DFT results

Within r2SCAN, copper cadmium gallium selenide (CuCd$_{2}$GaSe$_{4}$) in I-4 (-3.6% biaxial strain in the (110) plane) is found to have a volume of 24.1 Å³/atom.
Within HISS, Fe$_{2}$CoPtNi$_{2}$ intermetallic in P4mm (-2.4% biaxial strain in the (110) plane) (remark: doubtful: it relaxed to a cell whose proportions differ from the given one's by over 8%) is found to have a volume of 12.8 Å³/atom.
Within PET-OMAD-S (machine-learned potential), CsKPdGe2 in P-6m2 (+1% biaxial strain parallel to (10-10)) is found to have a volume of 41.1 Å³/atom.
MgPbSe2 in P-3m1 was studied in N12-SX, where its volume equals 24.9 Å³/atom.
Within SevenNet-l3i5 (machine-learned potential), ordered PdIn$_{0.5}$Al$_{0.5}$ in P4/mmm is found to have a volume of 16.6 Å³/atom.
Within HSE06+D3(BJ), Y$_{3}$H$_{3}$I$_{2}$ClBr$_{3}$ in Cm is found to have a volume of 22.4 Å³/atom.
Within MS-B86bl, CsNO$_{3}$ in R32 is found to have a volume of 26.2 Å³/atom. Experiment gives CsNO3 (P31) a volume of 17.70 Å³/atom (diffraction).
Sn$_{3}$PbS$_{3}$Se in Cm was studied in HSE06, where its volume equals 26.6 Å³/atom.
Ba2Y2LiAg3 in I4mm was studied in HSE06, where its volume equals 29.6 Å³/atom.
CoIrAg intermetallic in I4mm was studied in LDA (remark: doubtful), where its volume equals 13.3 Å³/atom.
TiMoSe$_{2}$Te$_{2}$ in P-6m2 was studied in rVV10, where its volume equals 24.5 Å³/atom.
Within PBEsol, Ti$_{2}$Ge$_{5}$C$_{7}$ in R3m (-1.2% biaxial strain in the (0001) plane) is found to have a volume of 12.0 Å³/atom.
Within LDA, LaCu$_{4}$Zn$_{2}$ intermetallic in I4/mmm is found to have a volume of 14.5 Å³/atom.
lithium copper titanium sulfide (Li$_{2}$Cu$_{2}$TiS$_{4}$) in I-42m was studied in PET-MAD-S 1.6 (machine-learned potential), where its volume equals 18.9 Å³/atom.
Within PET-OMat-S (machine-learned potential), Sc$_{2}$CoPt$_{3}$Ag$_{2}$ intermetallic in Fmmm is found to have a volume of 16.1 Å³/atom.
WPt$_{5}$ intermetallic in P2/m was studied in HSEsol, where its volume equals 14.9 Å³/atom.